Computed values

Compound & Symmetry & Case & Functional & Remark & Result & observed \\
\hline
triclinic C$_{18}$H$_{12}$N$_2$Se$_2$ & P$\bar{1}$, no. 2 & - & HISS & doubtful: the result may owe much to the strain of another method's geometry & calculated electronic band gap 0.00 eV & - \\
Y4Zn4AlPb & P4/m & -0.8% biaxial strain in the (100) plane & DFT-PBEsol & - & V/N 21.5 A^3/atom & - \\
FeSi2 & C2/m & - & HISS & doubtful & calculated electronic band gap 0.92 eV & FeSi2 (β, Cmce): band gap 0.86 eV (77 K, indirect, optical measurements) \\
orthorhombic SmAuGe & Cmc2$_1$, no. 36 & - & DFT-PBEsol & - & V/N 21.9 A^3/atom & - \\
tetragonal YZrPt$_6$ & P4/mmm, no. 123 & - & HISS & - & calculated electronic band gap 0.00 eV & - \\
cubic V$_3$Co & Pm$\bar{3}$n, no. 223 & -1% biaxial strain in the (110) plane & DFT-PBEsol & - & calculated electronic band gap 0.00 eV & - \\
triclinic ordered Mg$_5$N$_2$Se$_{0.5}$S$_{1.5}$ & P1, no. 1 & - & DFT-PBEsol & - & directional harmonic mean hole mass ⟨1/m$_h$*⟩⁻¹ 0.409 m_e; Hill shear modulus 43.44 GPa; E$_{VRH}$ 111.6 GPa; Poisson's ratio (Voigt–Reuss–Hill average) 0.285; polycrystalline longitudinal sound velocity 7.054 km/s & - \\
Cs2KSnOF5 & I4mm & - & DFT-HSE06 & - & V/N 20.2 A^3/atom & - \\
orthorhombic Sc$_2$CrAuC & Cmmm, no. 65 & spins 120° spiral & DFT-PBEsol & doubtful & total energy with respect to the solution started from parallel spins 18.23 meV per Cr atom & - \\
cubic LaAlO3 & Pm-3m & +2% biaxial strain in the (001) plane & LDA (VWN) & - & calculated electronic band gap 3.07 eV & unstrained LaAlO3 (perovskite): band gap 5.6 eV (d-state bandgap) \\
Pb3Sn3S4Se2 & P3m1 & -2% uniaxial strain along [11-20] & MS0 & doubtful: the cells may differ in a second way, such as a distortion that only some of them made, so their differences needn't come from the stated change & calculated smallest direct gap 0.262 eV & - \\
trigonal NiAg$_2$CuIn$_2$ & P3m1, no. 156 & -1.5% biaxial strain in the (0001) plane & MACE-MPA-0 (machine-learned potential) & - & V/N 16.7 A^3/atom & - \\
full-Heusler FeCo$_2$Ga & - & at 1.5 GPa & DFT (LDA) & - & total magnetic moment per atom 1.21 μB/atom & FeCo2Ga (Fm-3m) at ambient pressure: saturation moment per atom 1.292 μB \\
tetragonal NbCo$_4$Ti$_5$ & P4/mmm, no. 123 & - & MS-PBEl & - & near-Fermi-level density of states (DOS, window half-width ≈ 0.2 eV) 0.686 states/eV per atom; spin polarization ratio near the Fermi energy 28.88 %; maximum local spin moment 1.296 μB & - \\
tetragonal W$_2$FePt$_9$ & P4/mmm, no. 123 & - & PET-OMat-S (machine-learned potential) & - & V/N 15.4 A^3/atom & - \\
AuCl3 & P21/c & - & OFR2 & - & calculated electronic band gap 1.22 eV & - \\
C14H12N2O4 & P-1 & at 1.5 GPa & r2SCAN+D3(BJ) & - & lowest optical-branch frequency at the BZ center (negative for an imaginary mode) 68.38 1/cm & - \\
rhombohedral LiAuF$_2$ & R$\bar{3}$m, no. 166 & - & G0W0+BSE & - & binding energy of the lowest Q = 0 exciton 0.815 eV; optical gap (lowest bright exciton) 3.514 eV; refractive index n at 589 nm with electron-hole interaction 2.563 & - \\
orthorhombic Ti$_3$Sn & Pmmn, no. 59 & +2% uniaxial strain along [001] & PBEsol+DMFT & - & maximum dynamically screened moment of a d shell in the paramagnetic state 0.260 μB; maximum equal-time d-shell moment 1.697 μB; quasiparticle mass enhancement 1.301 & - \\
rhombohedral Sb$_4$MnSe$_8$ & R$\bar{3}$m, no. 166 & +2.4% biaxial strain in the (0001) plane & PBEsol+SOC & - & calculated electronic band gap 0.00 eV & - \\
C10H7N3 & P-1 & - & TASK & doubtful & directional harmonic mean hole mass ⟨1/m$_h$*⟩⁻¹ 8.857 m_e & - \\
monoclinic ordered Ba$_2$Al$_{0.5}$In$_{0.5}$SnP & Pm, no. 6 & - & TASK & - & calculated smallest direct gap 0.964 eV & - \\
WPd4 & R-3m & - & EAM (force field) & - & V/N 15.5 A^3/atom & - \\
I$_{6}$NaTa & C2/m & under biaxial strain of +2% in the (010) plane & r2SCANh & - & calculated electronic band gap 1.79 eV & - \\